With MACE-MPA-0 (machine-learned potential), we obtain for Ni$_{8}$Si [I4/mmm] (remark: without LO-TO splitting) a top optical phonon of 280 cm⁻¹. With DFT (r2SCAN), we obtain for AgNi$_{8}$In$_{3}$ [R3m] (+0.5% (10$\bar{1}$0) biaxial strain) a volume of 13.4 Å³ per atom. Calculations on Ta4AlPb [I422] with PET-OMAD-S (machine-learned potential) (remark: without LO-TO splitting) yield a top optical phonon of 410 cm⁻¹. Calculations on VIr2 [Cmcm] with SevenNet-0 (machine-learned potential) yield a shear modulus (Hill average) of 59.49 GPa, a Young's modulus (Hill average) of 167.0 GPa, a Poisson's ratio (Hill average) of 0.404, a longitudinal speed of sound in a polycrystal of 4.638 km/s, a transverse speed of sound in a polycrystal of 1.864 km/s and an elastic Debye temperature of 260.3 K. Calculations on Mg$_{2}$Al$_{2}$CdS$_{6}$ [C2/m] with DFT (r2SCAN) yield an energy of formation of -1.26 eV per atom. Calculations on Na3AuTe2 [#214] (constrained to the Ag3AuTe2 lattice) with DFT (PBEsol) yield a mean electron mass of 0.43 electron masses. With DFT (r2SCAN), we obtain for Ga2BNP2 [Cm] a volume of 14.2 Å³ per atom. With GW (G0W0@r2SCAN), we obtain for an atomically thin sheet of AlB$_{3}$N$_{2}$P$_{2}$ a calculated smallest direct gap of 4.170 eV. With hybrid DFT (HSE06), we obtain for WCoNi$_{2}$Al$_{4}$ [P4/mmm] a density of states within about 0.2 eV of the Fermi level of 0.201 states/eV per atom, a spin polarisation near the Fermi level of 25.07 % and a largest spin moment on one atom of 1.737 μB. With DFT (PBEsol), we obtain for spinel CuCr$_{2}$Se$_{4}$ (-1.5% [111] uniaxial strain) a density of states within about 0.4 eV of the Fermi level of 0.347 states/eV per atom, a spin polarisation near the Fermi level of 66.79 %, a largest spin moment on one atom of 2.755 μB, an energy relative to the unstrained cell of 1.204 meV/atom and a uniaxial stress, positive in tension of -1.299 GPa. Measurements on unstrained CuCr2Se4 (Fd-3m) find an ordered moment of 2.81 μB (for Cr, neutron diffraction). With LDA+U, we obtain for Eu2H3Cl [P-3m1] a net moment of 2.33 μB per atom. With hybrid DFT (HSE06), we obtain for Tl2PbBr4 [C2/m] (-1.2% uniaxial strain along [100]) a volume of 38.0 Å³ per atom.